[PBEsol] Fe6In2SnSb (space group P-6m2): magnetic moment = 1.24 μB/atom
[r²SCAN] Co₆Ni₅Pt (space group Immm): magnetic moment = 1.27 μB/atom
[OFR2] CoIr₃ (space group Imm2), ↑↑ spin arrangement: density of states within about 0.4 eV of the Fermi level = 1.058 states/eV per atom, spin polarisation near the Fermi level = -5.41 %, largest spin moment on one atom = 1.931 μB
[r²SCAN] Cd₃S₄Se₂Zn₃ (space group C2/m): hole mass (harmonic mean over directions) = 0.459 m_e
[r²SCAN] PtRhTaZn (space group I4̄m2): volume = 14.9 Å³/atom
[r²SCAN] Cr₃Ti₂W (space group P4/mmm): formation energy = 0.11 eV/atom
[MACE-MPA-0 (machine-learned potential)] delta-Al₃Pd₂ (space group P3̄m1): volume = 16.2 Å³/atom
[LDA] rock-salt tin(II) selenide: volume = 26.4 Å³/atom [experimental value: volume 27.27 Å³/atom (diffraction)]
[r²SCAN] Ni₂RhW (space group I4/mmm), (100)-plane biaxial strain: -0.5%: mean Fermi velocity = 3.448 10⁵ m/s, energy relative to the unstrained cell = 0.602 meV/atom, mean in-plane stress, positive in tension = -1.552 GPa
[N12] AlAs₄Ga₅Sb₂ (space group P3m1), (0001)-plane biaxial strain: +2.4%: volume = 25.4 Å³/atom
[SevenNet-l3i5 (machine-learned potential)] BiCa₂O₆Sb (space group C2/m): formation energy = -2.04 eV/atom
[PBEsol] Ni6GaAl5 (space group Cmmm): bulk modulus = 175 GPa
[MACE-MPA-0 (machine-learned potential)] Hf₂Ir₆Sc₃Ta (space group Cmmm): lowest optical phonon at the zone centre (negative if imaginary) = 64.52 cm⁻¹
[SevenNet-l3i5 (machine-learned potential)] Ag₃Cu₂Y₆Zn (space group I4mm): elastic constant C44 = 18.69 GPa, Poisson's ratio (Hill average) = 0.362, longitudinal speed of sound in a polycrystal = 3.806 km/s, transverse speed of sound in a polycrystal = 1.768 km/s, elastic Debye temperature = 208.4 K
[RPA@r2SCAN] Ag₂Al₃ (space group I4/mmm): formation energy = 0.05 eV/atom
[r2SCAN+rVV10] Co₂CuNi₂Ru₂ (space group Pm): density of states within about 0.4 eV of the Fermi level = 1.056 states/eV per atom, spin polarisation near the Fermi level = -27.59 %, largest spin moment on one atom = 2.027 μB
[HSE06+D3(BJ)] H₂O₆P₂Zr (space group P3̄m1): formation energy = -2.31 eV/atom
[MACE-MPA-0 (machine-learned potential)] CoNb₃Ni₂Si₃ (space group P3m1) (remark: without LO-TO splitting): highest zone-center phonon = 302 cm-1
[r²SCAN] Ge₄Pb₇Sn (space group P3m1): volume = 28.6 Å³/atom
[MS-PBEl] Fe₃Zn (space group R3̄m), non-spin-polarized: computed band gap = 0.00 eV
[r2SCAN+D3(BJ)] Sc₂S₃ (scandium sesquisulfide) (space group Fddd) (remark: doubtful): electron effective mass = 0.46 m_e
[HSEsol+SOC] Zn3MgO (space group Pm-3m): computed band gap = 0.00 eV
[PBEsol] ZrS₂ (zirconium(IV) sulfide) (space group Fd3̄m): volume = 22.7 Å³/atom
[HISS] ordered Sn₂CTe₀.₅Se₀.₅ (space group P6̄m2), 6 GPa (remark: doubtful): density of states within about 0.2 eV of the Fermi level = 0.256 states/eV per atom
[r²SCAN] Ga₂Mg₃Pd₄ (space group P3̄m1), (0001)-plane biaxial strain: -1.2%: density of states within about 0.2 eV of the Fermi level = 0.341 states/eV per atom, mean in-plane stress, positive in tension = -3.010 GPa
[EAM (force field)] AlAu₆Co (space group P4/mmm) (remark: not the ground state): volume = 16.2 Å³/atom
[PBEsol] ordered AlSe₀.₂S₀.₈ (space group Immm): formation energy = -0.56 eV/atom
[r²SCAN] CrNb₅ (space group Cmmm), (001)-plane biaxial strain: -1%: lattice constant a = 4.658 Å, lattice constant b = 13.19 Å, lattice constant c = 3.271 Å, density = 8.535 g/cm³, mean distance to the nearest neighbour = 2.680 Å, shortest distance from Nb to its first shell of neighbours = 2.630 Å
[r²SCAN] AgAs₂In₃Te₂ (space group P4̄m2): lattice constant a = 4.415 Å, lattice constant c = 12.80 Å, density = 5.707 g/cm³, mean distance to the nearest neighbour = 2.704 Å, shortest distance from Te to its first shell of neighbours = 2.772 Å, longest distance from Te to its first shell of neighbours = 2.812 Å
[optPBE-vdW] O₆S₂Zr (space group P3̄m1): volume = 15.3 Å³/atom
[rev-vdW-DF2] FH₆NSi (space group R3m): median energy of the optical transitions = 9.860 eV
[PET-OMat-S (machine-learned potential)] Pt₅Ru (space group Cmmm): lowest optical phonon at the zone centre (negative if imaginary) = 92.27 cm⁻¹